Calculated properties

CuAlF6 [P3]; optPBE-vdW; net magnetic moment μ 0.08 μB per atom
RhSeSO8 [Cm], at 2 GPa; vdW-DF-C09; net magnetic moment μ 0.09 μB per atom
Mn2Pd3Al [No. 99], FM state; MS-PBEl; net magnetic moment μ 1.38 μB per atom
Ru3CoAgAl4 [No. 42], (001) biaxial strain, ε = +3.6%; SOGGA11; net magnetic moment μ 0.25 μB per atom
MnAl [Pm-3m], +2.4% biaxial strain in the (001) plane; PBEsol+SOC; net magnetic moment μ 0.93 μB per atom
Cu3BiO4 [No. 194]; r2SCAN+D3(BJ) (remark: doubtful); net magnetic moment μ 0.21 μB per atom
CuAl2-type FeSn2, [100], [001] shear strain component = +4.5%; MVS; net magnetic moment μ 0.62 μB per atom
Mo4Co3Ni3 [No. 156]; DFT (r2SCAN); net magnetic moment μ 0.65 μB per atom
Ag2CuF4 [No. 64]; RS-DDH; net magnetic moment μ 0.14 μB per atom
YCr2Si2 [No. 139], (001) biaxial strain, ε = +2%; AM05; net magnetic moment μ 0.00 μB per atom
BaCrPO6 [P312], on the lattice of BaMoPO6; DFT (r2SCAN); net magnetic moment μ 0.11 μB per atom
FeMnNi3 [Cmcm], at 2.5 GPa; DFT (r2SCAN); net magnetic moment μ 1.79 μB per atom
Cs2LiCrH6 [No. 164], FM state; DFT-LDA; net magnetic moment μ 0.30 μB per atom
Co4Fe3Ni [No. 115]; hybrid DFT (HSE06); net magnetic moment μ 2.14 μB per atom
Fe2PtMn3Ni2 [No. 160]; DFT (PBEsol) (remark: doubtful); net magnetic moment μ 0.39 μB per atom
Cr2OSBr2 [No. 59], external pressure of 1.5 GPa; hybrid DFT (HSE06); net magnetic moment μ 1.00 μB per atom
RbNdS2 [No. 166], [0001], [11-20] shear strain component = +4.5%; PBEsol+SOC; net magnetic moment μ 0.74 μB per atom
Mo2Ag3Co3 [No. 38]; DFT (PBEsol); net magnetic moment μ 0.02 μB per atom
Mn2FePd6 [Fmmm], +1.5% shear strain between [100] and [010]; DFT (r2SCAN) (remark: not the ground state); net magnetic moment μ 1.48 μB per atom
La2NiPtO6 [No. 14], AFM, alternating (001) planes; DFT (r2SCAN); net magnetic moment μ 0.00 μB per atom
Mn2CoAl [No. 216], (110) biaxial strain, ε = +0.75%; DFT (r2SCAN); net magnetic moment μ 2.00 μB per atom; vs measured: unstrained Mn2CoAl (F-43m): saturation moment per atom = 0.5 μB (polycrystal, 5 K, SQUID magnetometry)
TiMnCo2 [No. 123]; MS0 (remark: doubtful); net magnetic moment μ 1.26 μB per atom
CrV2Te4 [No. 12]; optPBE-vdW; net magnetic moment μ 0.41 μB per atom
Fe3Mn2Pt4Ni3 [No. 10]; DFT (PBEsol) (remark: not the ground state); net magnetic moment μ 1.47 μB per atom